monoclinic Na4P4O12·4H2O: calculated and measured properties

Volume
- expt.: 10.51 Å³/atom (diffraction)
- expt.: 11.51 Å³/atom (diffraction)
- expt.: 10.36 Å³/atom (30 K, diffraction)
- calculated, r2SCAN: 11.35 Å³/atom

Formation energy
- expt.: -1536.8 kJ/mol for NaH2PO4, or -1.991 eV/atom (formation enthalpy, 298 K)
- calculated, r2SCAN: -1.89 eV/atom

Density
- expt.: 2.36 g/cm³
- calculated, r2SCAN: 2.19 g/cm³